DFT results

monoclinic LaYCo₄Au₄As₄ (Pm) by DFT-PBEsol → density of states within about 0.4 eV of the Fermi level 0.764 states/eV per atom, spin polarisation near the Fermi level -15.52 %, largest spin moment on one atom 0.500 μB
monoclinic SbAl₅PAs₅ (Cm) by MACE-MPA-0 (machine-learned potential) (remark: without LO-TO splitting) → top optical phonon 413 cm⁻¹
HfSnO4 (Cmmm) by DFT-PBEsol → lattice constant a 6.774 Å, lattice constant b 6.825 Å, lattice constant c 3.195 Å, density 8.122 g/cm³, mean distance to the nearest neighbour 2.073 Å, shortest distance from O to its first shell of neighbours 2.068 Å
Cu (Fm-3m) by DFT-PBEsol → volume 11.4 Å³ per atom [measured: volume = 11.58 Å³/atom (diffraction)]
Al2SiO5 (Pnma), on the lattice of Ga2SiO5 by PBE+D4 → mean electron mass 0.40 electron masses
TlGaS2, sheet, +2% biaxial strain in its plane by DFT-PBEsol (remark: without LO-TO splitting) → top optical phonon 296 cm⁻¹
tetragonal LuYCo₈B₈ (P4̄m2) by DFT-PBE → lattice constant a 4.990 Å, lattice constant c 6.944 Å
spinel ZnY₂Se₄ by DFT-PBE → density 4.845 g/cm³, mean distance to the nearest neighbour 2.626 Å, lattice constant a 11.53 Å, mean distance from the Y site to its 6 nearest neighbours 2.863 Å